DFT results

1. GeSe (space group C2/m), carriers: electrons: HSE06 with spin-orbit coupling where it matters, over all directions electron effective mass m* 0.18 m₀
2. Al5ZnSi (space group R3m): DFT (r2SCAN) net spin moment 0.0 μB per atom
3. KGeNbO5 (space group P21/c): DFT (r2SCAN) volume 14 Å3/atom
4. CuPt-ordered GaAs0.5P0.5, (11-26) slab: r2SCAN+rVV10 surface energy 1.1 J/m²
5. RhCoFe2 (space group Fm-3m), (211) slab: DFT (r2SCAN) surface energy 2.5 J/m²
6. Mo (space group Im-3m): DFT (r2SCAN) shear modulus 127 GPa, E-modulus 330 GPa; vs measured: shear modulus 126 GPa (bcc), Young's modulus 329 GPa (fibre)
7. ordered Mg0.375Cd0.625Se2 (space group P1): r2SCAN+rVV10 volumetric mass density 5.57 g/cc, decomposition energy (negative if stable) 12 meV/atom, atomization energy per atom 2.97 eV/atom
8. boric oxide (B2O3) (space group Imm2): hybrid DFT (HSE06) net spin moment 0.0 μB per atom
9. Nd2Zr2O7 (space group Fd-3m): DFT (r2SCAN) volume 14 Å3/atom; vs measured: volume 13.86 Å³/atom (diffraction)
10. BiNb3SbTe5 (space group Fmm2): r2SCAN+rVV10 volumetric mass density 8.52 g/cc, decomposition energy (negative if stable) 13 meV/atom, atomization energy per atom 4.27 eV/atom
11. bismuth titanate (Bi4Ti3O12) (space group R-3): DFT (r2SCAN) computed band-gap energy 2.4 eV; vs measured: Bi4Ti3O12 (phase not stated): band gap 3.1 eV
12. stannic oxide (SnO2) (space group Fd-3m): the Bethe-Salpeter equation (on r2SCAN's bands) Bethe-Salpeter binding energy Eb of the first singlet exciton 0.917 eV, exciton singlet–triplet splitting 264.2 meV, oscillator strength f of the lowest-energy bright exciton, maximized over light polarization 3.3 per nm³, total oscillator strength per unit volume of the lowest-energy bright exciton 3.35 per nm³, E(first non-dark singlet) − E(S1) 418 meV, first bright exciton energy above S1 418 meV; vs measured: SnO2 (rutile, P42/mnm): exciton binding energy 0.033 eV (single crystal, 1.3 K, Rydberg of series n = 2 to 5, exciton absorption series)
13. ReRuOsB6 (space group Ama2): Meep, on r2SCAN WGP ER (λ = 248 nm) 40.5 dB, wire-grid polarizer transmittance at 248 nm 40 %
14. Al4BeB7 (space group P-6m2), spin-orbit: if heavy: linear response in r2SCAN total EPC strength 0.37
15. CaMg2H6 (space group P-31m): r2SCAN, harmonic lowest zone-center optical phonon frequency from r2SCAN (imaginary modes shown as negative) 168 1/cm, r2SCAN wavenumber of the highest optical mode at Γ excluding the non-analytical term 1367 1/cm, lowest cell-doubling phonon frequency (r2SCAN, negative if imaginary) 25 1/cm, largest imaginary phonon frequency (r2SCAN, given as negative, 0 if none) 0 1/cm, highest lattice vibrational frequency from the r2SCAN meta-GGA 1367 1/cm, phonon DOS centroid (r2SCAN) 714 1/cm
16. GeBrCl (space group R3m): DD-r2SCANH with spin-orbit coupling DD-r2SCANH minimum direct gap minus fundamental gap 0.21 eV
17. Sc2Si3 (space group Fdd2), (100) slab: DFT (r2SCAN) electron work function 3.6 eV
18. Hf3TmB8 (space group P6/mmm): DFT (r2SCAN) volumetric mass density 10.68 g/cc, density of states at the Fermi energy 0.133 per eV per atom
19. Ti5Zr3Bi8O28 (space group P1): r2SCANh optical permittivity ε_opt 5.44, wavenumber of the lowest optical phonon at the Γ point 32 1/cm, highest Γ-point phonon frequency including LO–TO splitting 796 1/cm
20. Sc2MnS4 (space group Fd-3m): r2SCAN, at 300 K with vibrations phonon-corrected volume V at 300 K from the r2SCAN meta-GGA 21.49 Å3/atom; vs measured: volume 21.30 Å³/atom (diffraction)
21. boron monosulfide (BS) (space group C2/m): optB86b-vdW volumetric mass density 2.53 g/cc, decomposition energy (negative if stable) -65 meV/atom
22. Pt7Ni3 (space group C2/m): phonons alone in PBEsol, with the spins held in order, at 300 K electron mean free path due to electron-phonon scattering at 300 K 8.6 nm, phonon-limited electrical resistivity at 300 K 12.60 μΩ·cm
23. ordered Mg0.5Zn0.5Te (space group R3m), carriers: electrons: hybrid DFT (HSE06) minimum vertical separation between the two lowest conduction bands near the CBM (HSE06, up to 5 eV) 1.42 eV
24. MgCu2GeTe4 (space group I-42m): Boltzmann equation in r2SCAN+rVV10 max-to-min anisotropy ratio of the phonon thermal conductivity at 300 K from r²SCAN BTE calculations 1.28, lattice contribution to the thermal conductivity along the least conducting axis at 300 K, calculated by solving the BTE with the r²SCAN functional 5.22 W/(m K), mean phonon Γ/ω (r2SCAN+vdW, 300 K) 1.3 %, Tr(κL)/3 at 300 K from DFT (r2SCAN) and the Boltzmann transport equation 6.19 W/(m K)